First-principles data

crystal  space group  case  method  result  lab value
InH2F  P4/mmm  -0.5% biaxial strain in the (001) plane  PBEsol  D(E) averaged from about 0.2 eV below to about 0.2 eV above EF 0.068 states/eV per atom; strain energy 0.310 meV atom⁻¹; average in-plane normal stress (+ tensile, − compressive) -0.657 GPa  -
iridium  -  under an applied pressure of 5 GPa  r2SCAN  D(E) averaged from about 0.2 eV below to about 0.2 eV above EF 0.884 states/eV per atom; Fermi-surface average of vF 8.124 10⁵ m/s; melting point 2561 K  Ir (Fm-3m) at ambient pressure: melting point = 2716 K (secondary reference point)